DFT results

Compound	Space group	Case	Method	Remark	Result	experiment
gamma-Nb4N3	I4/mmm	-	r²SCAN	-	volume 11.9 Å³ per atom	-
O4 Sc1 Y1	P-1, triclinic	spin-restricted	r²SCAN	-	density 4.70 g/cm³; cohesive energy 6.42 eV/atom	-
Fe4 Pd1	I4/mmm, tetragonal	double counting: fixed, bands: pbesol, kelvin: 600	PBEsol+DMFT at 600 K with a fixed double counting	-	magnetic ions' share of the states at the poorer edge of the gap by DMFT, taken as 0 if there is no gap or a wide band sets it 0.00 %; mean lasting moment of the Fe atoms by DMFT 2.20 μB	-
O5 Ru1 V1	Pnma, orthorhombic	-	r2SCAN+rVV10	-	volume 13.1 Å³ per atom	-
F6 Na2 Ru1	P4_2/mnm, tetragonal	-	HSE06	-	calculated least direct gap 2.67 eV	-
H6 Ru1 Sr2	Fm-3m, cubic	-	r²SCAN	-	volume 12.2 Å³ per atom	volume 12.19 Å³/atom (diffraction)
Co3 Mg1 Zn2	P6/mmm, hexagonal	-	r²SCAN	the magnetic order is undecided	largest atomic moment 2.00 μB; magnetisation 0.74 T; size of the spin polarisation at Fermi level 46 %; lead of parallel spins over the best other order 3 meV per magnetic atom	-
ZrRuO4	P21/c	-	r²SCAN	-	net magnetic moment 0.00 μB per atom	-
Cu1 Fr1 Se1 Te3	P2_12_12_1, orthorhombic	-	r2SCAN+rVV10	-	formation energy -0.43 eV per atom	-
As1 Ga1 Mn2 O3 Sr1	I4mm, tetragonal	-	HSE06	-	calculated least direct gap 1.39 eV	-
Fe2 Mo1 O6	P4_2/mnm, tetragonal	-	r2SCAN+U	-	net magnetic moment 0.00 μB per atom	-
Hf1 Nb1 Ni2	P2_1/m, monoclinic	-	r²SCAN	-	net magnetic moment 0.00 μB per atom	-